First-principles data

Formula & Symmetry & Theory & Bulk modulus [GPa] & experimental value \\
\hline
PrBi2O4Br & P4/mmm & r²SCAN & 69 & - \\
wurtzite LaN & - & r²SCAN & 89 & LaN (rocksalt (B1), Fm-3m): bulk modulus = 135 GPa (powder, 300 K, high-pressure XRD) \\
Al2La2I & P6_3/mmc & r2SCAN+rVV10 & 53 & - \\
Rh2NbMg & I4/mmm & r²SCAN & 192 & - \\
AgPdScY & P4mm & r²SCAN & 92 & - \\
Sr2CuO4 & I4/mmm & r²SCAN & 121 & - \\
Ti2Pd2GaAl & P-6m2 & r²SCAN & 147 & - \\
AlCu2Mg & Fm-3m & r²SCAN & 107 & - \\
Sn4RuMg & I4/mcm & r²SCAN & 85 & - \\
CsBrF & I4/mmm & r2SCAN+rVV10 & 23 & - \\
CrBaSeO6 & C2 & r²SCAN & 109 & - \\
TmFeO3 & P63cm & r2SCAN+U & 181 & - \\
SnAu2Te3 & Imm2 & r2SCAN+rVV10 & 55 & - \\
Bi2NiPdO6 & P21/c & r2SCAN+U & 111 & - \\
BiPtCa & F-43m & r2SCAN+rVV10 & 76 & - \\
Ba3SrMo4O16 & P1 & r²SCAN & 65 & - \\
C7H10Al3FNO12P3 & P-1 & r2SCAN+rVV10 & 52 & - \\
InZn3Ag4 & Immm & r²SCAN & 90 & - \\
Au3AgSr4 & Pmm2 & r²SCAN & 39 & - \\
Pd2CuTe6 & P-31m & r2SCAN+rVV10 & 67 & - \\
HfNi6Sb & P4/mmm & r²SCAN & 193 & - \\
Zn4Hf3Mg & Pmmm & r²SCAN & 107 & - \\
La5RhAu2 & Pbam & r²SCAN & 48 & - \\
C8H8CuN2O6 & P2_1/c & r2SCAN+rVV10 & 15 & - \\